Q: What does HSE06 give for α-hexalithium uranate?
A: The volume is 11.4 Å^3/atom.
As measured, Li6UO6 (R-3m) has a volume of 11.35 Å³/atom (diffraction).

Q: What does HSE06 give for Ga4B3As7 (R3)?
A: The volume is 18.4 Å^3/atom.

Q: What does r²SCAN give for TcMgF6 (R-3) (at 20 GPa) (remark: doubtful: two programs disagree under PBEsol)?
A: The volume is 9.8 Å^3/atom.

Q: What does EAM (force field) give for Co2Ni2Cu3 (Imm2)?
A: The volume is 11.3 Å^3/atom.

Q: What does r2SCAN+D3(BJ) give for BiSbS4 (P1) (P1 order with 50% unlike pairs)?
A: The volume is 23.9 Å^3/atom.

Q: What does SevenNet-l3i5 (machine-learned potential) give for AgCu4Ir (P3m1) (+2% uniaxial strain along [11-20])?
A: The volume is 13.6 Å^3/atom.

Task: estimate the r2SCAN+SOC result for La3Al4Ge2 (C2/m).
Answer: volume 24.3 Å^3/atom

Q: What does PBEsol give for Bi2ScNaO6 (R3)?
A: The volume is 14.1 Å^3/atom.

Q: What does HSE06 give for AlFeRuTa (F-43m)?
A: The volume is 13.6 Å^3/atom.

Task: estimate the MACE-MPA-0 (machine-learned potential) result for NiRu2Hf3 (I4/mmm) (I4/mmm order with 67% unlike pairs).
Answer: volume 16.8 Å^3/atom

Q: What does PET-MAD-S 1.6 (machine-learned potential) give for In2Ga4AlSb7 (R3m) (+4.5% biaxial strain in the (11-20) plane)?
A: The volume is 32.7 Å^3/atom.

Q: What does r2SCAN+D3(BJ) give for elemental chlorine (Cl) (Cmce)?
A: The volume is 26.2 Å^3/atom.
Measurements on Cl (Cmce) find a volume of 28.35 Å³/atom (100 K, diffraction).

Q: What does r²SCAN give for Rh8Ru (I4/mmm) (+2% biaxial strain in the (001) plane)?
A: The volume is 14.1 Å^3/atom.

Q: What does PET-OMat-S (machine-learned potential) give for Al4B2P5Sb (P3m1)?
A: The volume is 18.8 Å^3/atom.

Task: estimate the r²SCAN result for MnCu2Cl4 (I-4).
Answer: volume 22.1 Å^3/atom

Q: What does PBEsol give for MgAu2SiS2TeSe (Cc)?
A: The volume is 23.9 Å^3/atom.

Task: estimate the LDA result for 1T-chromium disulfide.
Answer: volume 15.3 Å^3/atom

Q: What does r²SCAN give for In5GeS4 (I4/m)?
A: The volume is 22.4 Å^3/atom.

Task: estimate the PET-OMat-S (machine-learned potential) result for AlCuAu2Te4 (Aem2) (at 0.5 GPa).
Answer: volume 29.0 Å^3/atom

Task: estimate the PBEsol result for AgRu4MoNb2 (P4/mmm) (-3% biaxial strain in the (001) plane).
Answer: volume 14.9 Å^3/atom

Task: estimate the vdW-DF-cx result for C2H6Br5SeTa (Cmc21).
Answer: volume 18.9 Å^3/atom

Task: estimate the r²SCAN result for Cu2Rh3Lu3Mg (Amm2) (-1.6% biaxial strain in the (001) plane).
Answer: volume 17.6 Å^3/atom

Q: What does EAM (force field) give for Co3Ag4Cu (P2/m) (+1.5% biaxial strain in the (001) plane)?
A: The volume is 14.7 Å^3/atom.

Q: What does r²SCAN give for WNbGe2Si2 (C2/m) (-0.8% biaxial strain in the (001) plane)?
A: The volume is 14.6 Å^3/atom.

Task: estimate the PET-MAD-S 1.6 (machine-learned potential) result for Ga2AlIn3P3Sb3 (P31m) (P31m order with 67% unlike pairs).
Answer: volume 27.3 Å^3/atom

Task: estimate the EAM (force field) result for NiAlMo8Ti2 (P-1).
Answer: volume 15.7 Å^3/atom

Q: What does MACE-MPA-0+D3(BJ) (machine-learned potential) give for W2S2SeTe (P3m1) (-1% biaxial strain in the (0001) plane)?
A: The volume is 19.9 Å^3/atom.

Task: estimate the SevenNet-l3i5 (machine-learned potential) result for La2Zr2S7 (Fd-3m).
Answer: volume 25.2 Å^3/atom

Q: What does PET-OMat-S (machine-learned potential) give for In3S4 (C2/m)?
A: The volume is 23.9 Å^3/atom.
Experimentally, In3S4 (Fd-3m) has a volume of 22.02 Å³/atom (diffraction).

Task: estimate the r2SCAN+rVV10 result for CuAsSe (Pbcn).
Answer: volume 21.1 Å^3/atom
In the lab, it shows a volume of 21.29 Å³/atom (diffraction).

Task: estimate the PBEsol result for Y3Ag4Al2 (C2/m).
Answer: volume 21.0 Å^3/atom

Q: What does r²SCAN give for GaInPSb (P3m1)?
A: The volume is 27.4 Å^3/atom.